Calculated properties

According to TM, In7GaSe4S4 (space group P3m1, no. 156) (ε_biax = -1.5% in the (0001) plane) has a theoretical band gap of 1.05 eV.

At the DFT (PBEsol) level, Sb3Te4 (space group P63/m, no. 176) shows a volume of 31.9 Å³ per atom.

According to MACE-MPA-0 (machine-learned potential), Zr3TiTa6Si8 (space group P1) has a formation energy of -0.77 eV per atom.

At the HSE06 hybrid DFT level, Lu4Ge3 (space group I-43d, no. 220) (under an applied pressure of 1.5 GPa) shows a theoretical band gap of 0.00 eV.

According to revTPSS, Fe3Pt2Ni3 (space group P-4m2) (remark: doubtful: it includes the strain energy of another functional's geometry) has a formation energy of -0.13 eV per atom.

According to M11, YClAt2 (space group R3m) has a theoretical smallest direct gap of 7.441 eV.

According to mBJ, Sc2GaAl2N5 (space group I-4m2, no. 119) (remark: doubtful) has a hole mass (harmonic mean over directions) of 1.101 m_e.

At the r2SCAN meta-GGA level, Rh2NiAl4 (space group R-3m, no. 166) (ε_biax = -3% in the (0001) plane) shows a density of states within about 0.2 eV of the Fermi level of 0.243 states/eV per atom, an energy relative to the unstrained cell of 25.78 meV/atom and a mean in-plane stress, positive in tension of -9.980 GPa.

At the AM05 level, Pb2HfZrO6 (space group Fm-3m, no. 225) shows an electron effective mass of 0.27 electron masses.

According to HSE06 hybrid DFT, Li4UO5 (space group I4/m, no. 87) (ε_biax = +0.75% in the (001) plane) (remark: without LO-TO splitting) has a highest zone-center phonon of 748 cm⁻¹.

According to PET-MAD-S 1.6 (machine-learned potential), SrPdAs (space group P-6m2) has a lowest optical phonon at the zone centre (negative if imaginary) of 107.3 cm⁻¹.

According to MACE-MPA-0 (machine-learned potential), VMo2PtTe8 (space group P2/m, no. 10) (remark: doubtful: it includes the strain energy of another functional's geometry) has a formation energy of -0.19 eV per atom.

At the DFT-LDA level, NiCu3InBi (space group P3m1) shows a density of states within about 0.2 eV of the Fermi level of 0.425 states/eV per atom.

According to r2SCAN meta-GGA, AgInCdSiSe4 (space group I-4, no. 82) has a volume of 28.8 Å³ per atom.

At the r2SCAN+D3(BJ) level, C4H4AlI3N2 (space group P-1, no. 2) (remark: doubtful) shows an electron effective mass of 4.78 electron masses.

According to DFT (PBEsol), Sc2InSbO6 (space group R3, no. 146) (same cell size and shape as Sc2BiSbO6) has a shear modulus (Hill average) of 47.40 GPa, a Young's modulus (Hill average) of 115.8 GPa, an elastic constant C11 of 162.2 GPa, an elastic constant C12 of 56.35 GPa and an elastic constant C13 of 23.46 GPa.

At the PET-MAD-S 1.6 (machine-learned potential) level, Cu3AsS4 (space group P-43m) shows a volume of 22.5 Å³ per atom. In experiments on Cu3AsS4 (Pmn21), the volume is 18.46 Å³/atom (diffraction).

At the WC level, CoZn (space group Pmmn, no. 59) (same cell size and shape as PdZn) shows a magnetic moment of 0.75 μB per atom.

According to v2-sregTM, MnIr3 (space group I4/mmm, no. 139) (parallel magnetic moments) has a magnetic moment of 0.61 μB per atom.

At the DFT (PBEsol) level, NbPt6Sn (space group P4/mmm, no. 123) shows a lowest optical phonon at the zone centre (negative if imaginary) of 60.13 cm⁻¹.

At the optB88-vdW level, Ba2CoB2O6 (space group R-3m, no. 166) shows a magnetic moment of 0.27 μB per atom.

According to SevenNet-l3i5 (machine-learned potential), Y3Zn2In3 (space group P-62m) has an elastic constant C11 of 78.67 GPa, an elastic constant C12 of 40.71 GPa, an elastic constant C13 of 55.96 GPa, an elastic constant C33 of 48.80 GPa and an elastic constant C44 of 26.83 GPa.

According to PBE0, BaSn2Te3 (space group P-3m1, no. 164) has a theoretical band gap of 1.36 eV.

At the r2SCAN meta-GGA level, BeHgSnSe4 (space group I-4, no. 82) shows a hole mass (harmonic mean over directions) of 0.269 m_e, a shear modulus (Hill average) of 19.70 GPa, a Young's modulus (Hill average) of 50.70 GPa, an elastic constant C11 of 56.23 GPa and an elastic constant C12 of 25.84 GPa.

According to DFT (PBEsol), Fe3CoPt2Ni2 (space group Pmmm, no. 47) (uniaxial strain ∥ [100]: +1.5%) has a longest distance from Fe to its first shell of neighbours of 2.603 Å and a mean transverse strain of -0.539 %.

According to mBEEF, Ni4S (space group I-42m) (on the lattice of Pd4S) has a density of states within about 0.4 eV of the Fermi level of 0.919 states/eV per atom, a spin polarisation near the Fermi level of -81.93 % and a largest spin moment on one atom of 0.588 μB.

At the PET-MAD-S 1.6 (machine-learned potential) level, Nb2MoRu (space group P4/mmm, no. 123) shows a formation energy of -0.26 eV per atom.

At the r2SCAN+SOC level, BaHg2 (space group Imma) shows a volume of 31.1 Å³ per atom.

According to MS-PBEl, fcc Ar (space group Fm-3m) has an electron effective mass of 0.63 electron masses. Experimentally, Ar (Fm-3m) has an electron mass of 0.5 m_e (solid, from Wannier series of Xe impurity, impurity exciton spectra).

At the DFT (PBEsol) level, Fe7Co (space group I4/mmm, no. 139) shows a density of states within about 0.2 eV of the Fermi level of 0.864 states/eV per atom, a spin polarisation near the Fermi level of 32.69 %, a largest spin moment on one atom of 2.354 μB, a magnetocrystalline anisotropy (positive for an easy axis) of -0.005 meV/atom, a magnetocrystalline anisotropy per volume (positive for an easy axis) of -0.078 MJ/m³ and an orbital moment of the most magnetic element of 0.047 μB.

According to GFN1-xTB (tight binding), HfSi3C4 (space group P-43m, no. 215) (50% unlike-species pairs, Imm2 ordering) (remark: doubtful) has an electron effective mass of 1.48 electron masses.

At the DFT (PBEsol) level, Mg2YAsO6 (space group R3, no. 146) shows a formation energy of -2.47 eV per atom.